First-principles data

r2SCAN+D3(BJ) predicts that At2 Bi1 H1 (space group P63/mmc) has a lowest zone-center optical phonon frequency (negative if imaginary) of -220.7 cm-1. PBEsol gives wolframite-type ScTaO4 (space group P2/c) a ΔEf of -3.26 eV atom⁻¹. PBEsol predicts that ordered Sn0.125Si0.875 (space group R3) (remark: without LO-TO splitting) has a highest-frequency Γ mode without LO–TO splitting of 471 cm-1. TPSSh gives I6 K3 Y1 (space group R-3) an atomic volume of 50.0 Å^3/atom. PET-OMAD-S (machine-learned potential) predicts that post-perovskite CaPtO3 has an atomic volume of 11.3 Å^3/atom. Experiment gives it a volume of 11.40 Å³/atom (diffraction). PBEsol predicts that Ni (space group Pm-3n) has a lowest zone-center optical phonon frequency (negative if imaginary) of 81.50 cm-1. PBEsol predicts that Li2 Sc2 Se3 Te1 (space group C2) has a static εr of 8.3. LDA gives Cd1 Hg2 Te3 (space group Cmc21) a lowest zone-center optical phonon frequency (negative if imaginary) of 21.45 cm-1.